An isolated sheet of GeC was studied in rev-vdW-DF2, where its ionization potential equals 4.99 eV.
NbVO₄ (Pmn2₁) (superlattice with a 2 + 2 repeat) was studied in DFT-PBE, where its net magnetic moment μ equals 0.31 μ_B/atom.
When Ti2Ga (P63/mmc) is measured, the formation enthalpy is -117 kJ/mol (powder, 298 K, direct synthesis calorimetry). Ti₂Ga (P6₃/mmc) was studied in DFT-PBEsol, where its heat of formation equals -0.45 eV per atom.
Cd4TeSSe2 (Cm) (1 + 1 superlattice) was studied in PET-OMat-S (machine-learned potential), where its frequency of the highest optical mode at Γ in the computed cell equals 209.9 cm^-1.
Within DFT (LDA), Sn₂Ge₂SSeTe₂ (Pm) (superlattice with a 2 + 2 repeat) is found to have a heat of formation of -0.19 eV per atom.
HgGeN2 (P3m1) was studied in DFT (r2SCAN) (remark: doubtful), where its density of states N(E) averaged over approximately EF ± 0.4 eV equals 0.126 states/eV per atom.
ZnCdC₂O₆ (R3̄) (superlattice with a 1 + 1 repeat) was studied in PW91, where its hole eff. mass (directional harmonic avg.) equals 1.712 m_e.
An isolated sheet of Bi₂SeTe₂ was studied in revPBE+D3(BJ) (remark: doubtful), where its electron affinity χ equals 4.44 eV.
When Ti2NiCu (amorphous) is measured, the Young's modulus is 93 GPa (bulk metallic glass). Within EAM (force field), Ti₂NiCu (P4/nmm) is found to have a GH of 36.70 GPa, a Young's modulus E in the Hill approximation of 99.40 GPa, an elastic tensor component C11 of 126.3 GPa, an elastic tensor component C12 of 110.2 GPa, an elastic tensor component C13 of 104.5 GPa and an elastic tensor component C33 of 131.4 GPa.
ScBN₂ (P3m1) was studied in SCAN (remark: doubtful), where its effective mass of electrons equals 0.99 m_e.
PtPdTe₂Se₂ (P2/m) (superlattice with a 1 + 1 repeat) was studied in DFT (r2SCAN), where its density of states N(E) averaged over approximately EF ± 0.4 eV equals 0.381 states/eV per atom.
In₂GaAsPSb (Pc) (superlattice with a 2 + 2 repeat) was studied in PET-OMat-S (machine-learned potential), where its GH equals 22.45 GPa and its Young's modulus E in the Hill approximation equals 58.09 GPa.
Cd₃ZnS₂Te₂ (Pm) was studied in Stillinger-Weber (force field), where its GH equals 25.93 GPa, its Young's modulus E in the Hill approximation equals 67.30 GPa, its frequency of the highest optical mode at Γ in the computed cell equals 391.6 cm^-1, its Poisson's ratio (Voigt–Reuss–Hill average) equals 0.298, its longitudinal sound velocity vl (polycrystalline) equals 4.068 km s⁻¹ and its polycrystalline shear wave velocity equals 2.183 km s⁻¹.
TiCuNiAl (P4mm) was studied in WC, where its heat of formation equals -0.38 eV per atom.
Within SevenNet-l3i5 (machine-learned potential), AgAuO (Cmme) (remark: doubtful: it relaxed to a cell whose proportions differ from the given one's by over 8%) is found to have a volume of 18.4 Å³ per atom.
Experiment gives AlP (F-43m) a band gap of 2.4 eV (300 K). Within GW (G0W0@LDA), zinc-blende AlP (F4̄3m) is found to have a theoretical band gap of 2.38 eV.
Experimentally, CsCdBr3 (P63/mmc) has a formation enthalpy of -743 kJ/mol, or -1.54 eV/atom (powder, 298.1 K, solution calorimetry). Within MS2, cubic perovskite CsCdBr₃ (Pm3̄m) (remark: doubtful: it includes the strain energy of another functional's geometry) is found to have a heat of formation of -1.39 eV per atom.
An isolated sheet of InGaS₂ (bilayer, 180° twist, S on top of Ga) was studied in PBE+D3(BJ) (remark: doubtful), where its ionization potential equals 5.79 eV.
NiPtAg₂Cu₄ (P4/mmm) (superlattice with a 1 + 1 repeat) was studied in DFT-PBE, where its density of states N(E) averaged over approximately EF ± 0.4 eV equals 0.402 states/eV per atom.
Within DFT (LDA), an isolated sheet of GaSe (bilayer, one layer rotated by 180°, Se directly above Se) is found to have an electron affinity χ of 4.05 eV.
PtNiSi₂ (Pmc2₁) was studied in rSCAN (remark: doubtful: it includes the strain energy of another functional's geometry), where its heat of formation equals -0.56 eV per atom.
SrCaN (P2/c) (superlattice with a 2 + 2 repeat) was studied in DFT-PBEsol, where its density of states N(E) averaged over approximately EF ± 0.4 eV equals 0.317 states/eV per atom.
Cd₂ZnS₂Te (Imm2) was studied in SevenNet-0 (machine-learned potential), where its GH equals 13.60 GPa, its Young's modulus E in the Hill approximation equals 37.21 GPa, its Poisson's ratio (Voigt–Reuss–Hill average) equals 0.368, its longitudinal sound velocity vl (polycrystalline) equals 3.642 km s⁻¹, its polycrystalline shear wave velocity equals 1.664 km s⁻¹ and its Debye temperature from elastic constants equals 185.8 K.
Zr2Ti2NbWN6 (P3m1) (2 + 2 superlattice) was studied in DFT-PBEsol, where its heat of formation equals -1.47 eV per atom.
Within DFT (r2SCAN), Al2AsP (P3m1) (4 + 4 superlattice) is found to have an effective mass of electrons of 0.37 m_e.
Within DFT-PBEsol, InGaSb2 (P3m1) (1 + 1 superlattice) is found to have a bulk modulus of 46 GPa.
Al₂VSbO₈ (P3m1) (superlattice with a 1 + 1 repeat) was studied in optB88-vdW, where its volume equals 23.2 Å³ per atom.
TiWAl₄ (F4̄3m) was studied in DFT-PBE, where its heat of formation equals -0.09 eV per atom.
Within DFT-PBE, sinoite (Si₂N₂O) is found to have an effective mass of electrons of 0.48 m_e.
Within rev-vdW-DF2, an isolated sheet of WTe₂ (2L, θ = 180°, Te-over-hollow registry) is found to have a cell length a of 3.539 Å, an avg. NN distance rNN of 2.733 Å, an out-of-plane distance between the outermost atoms of 10.96 Å and a center-to-center interlayer distance of 7.332 Å.
Within DFT (LDA), an isolated sheet of CdF₂ (bilayer, one layer rotated by 180°, F directly above F) is found to have an interlayer binding energy of the bilayer of 0.078 J/m².
Within r2SCAN+D3(BJ), an isolated sheet of TaS₂ (bilayer, parallel stacking, S over S) is found to have a density of states N(E) averaged over approximately EF ± 0.2 eV of 0.510 states/eV per atom and an interlayer binding energy of the bilayer of 0.302 J/m².